At the DFT (PBEsol) level, AsLi2PSr2 in P-6m2 (remark: without LO-TO splitting) shows a highest zone-center phonon frequency of 410 cm-1.
According to SevenNet-l3i5 (machine-learned potential), NSiTi2 in R3m (remark: without LO-TO splitting) has a highest zone-center phonon frequency of 480 cm-1.
According to MACE-MPA-0 (machine-learned potential), Pt6SnTa in P4/mmm (remark: without LO-TO splitting) has a highest zone-center phonon frequency of 164 cm-1.
According to HSE06 hybrid DFT, ZnTlAlSe3Te in P1 (-0.5% biaxial strain in the (001) plane) (remark: without LO-TO splitting) has a highest zone-center phonon frequency of 356 cm-1.
At the r2SCAN meta-GGA level, BaGeMn in P4/nmm (biaxial ε_∥ = -3%, (100) plane) (remark: doubtful: this method may have relaxed the cell to another structure than the given one; without LO-TO splitting) shows a highest zone-center phonon frequency of 219 cm-1.
According to Stillinger-Weber (force field), Hg2SSe in P-4m2 (remark: without LO-TO splitting) has a highest zone-center phonon frequency of 342 cm-1.
According to PET-MAD-S 1.6 (machine-learned potential), Ge2HfO8Zr in I-4 (remark: without LO-TO splitting) has a highest zone-center phonon frequency of 791 cm-1.
At the r2SCAN meta-GGA level, C3Si2Ti in P3m1 (at 10 GPa) (remark: without LO-TO splitting) shows a highest zone-center phonon frequency of 882 cm-1.
At the r2SCAN meta-GGA level, In7P6Sb in R3m (remark: without LO-TO splitting) shows a highest zone-center phonon frequency of 329 cm-1.
According to PET-MAD-S 1.6 (machine-learned potential), Ge6S2SeTe3 in Cm (remark: without LO-TO splitting) has a highest zone-center phonon frequency of 251 cm-1.
According to optB88-vdW, Cs2I4Se in I4/mmm (remark: without LO-TO splitting) has a highest zone-center phonon frequency of 142 cm-1.
At the DFT (PBEsol) level, Li2AgPO4 in I-42m (remark: without LO-TO splitting) shows a highest zone-center phonon frequency of 962 cm-1.
At the r2SCAN meta-GGA level, Pd2Tl3 in P-3m1 (remark: without LO-TO splitting) shows a highest zone-center phonon frequency of 140 cm-1.
At the HSE06 hybrid DFT level, AlCu2Ti in Fm-3m (-3% strain applied along the [110] axis) (remark: without LO-TO splitting) shows a highest zone-center phonon frequency of 316 cm-1.
According to DFT (PBEsol), AsBiGaIn in I212121 (remark: without LO-TO splitting) has a highest zone-center phonon frequency of 221 cm-1.
Experiment gives BN (hexagonal, AA' stacking, P63/mmc) a highest zone-centre phonon of 1367 cm⁻¹ (infrared spectroscopy). At the DFT (PBEsol) level, w-BN (remark: without LO-TO splitting) shows a highest zone-center phonon frequency of 1117 cm-1.